formula, space group, functional, calculated Eg [eV], experimental value
trirutile magnesium antimonate, -, DFT-HSE06, 3.20, "optical gap 4.3 eV (powder, optical)"
SnZrSe3, Pnma, DFT-HSE06, 1.19, "band gap 1.0 eV (orthorhombic needle-like phase, single crystal, 300 K, spectroscopic ellipsometry)"
calcium ferrite, Cmcm, DFT-HSE06, 2.99, "CaFe2O4 (orthorhombic, Pnma): band gap 1.9 eV"
PuAc2Rb3Se6, C2/m, DFT-HSE06, 2.68, -
Tl5Br2F3, C2/m, DFT-HSE06, 3.08, -
LaCsTeS, R3m, r2SCAN+rVV10, 1.89, -
TiMn5O12, C2/m, r2SCAN+U+rVV10, 2.10, -
LaKSiS4, P21/m, DFT-HSE06, 3.54, -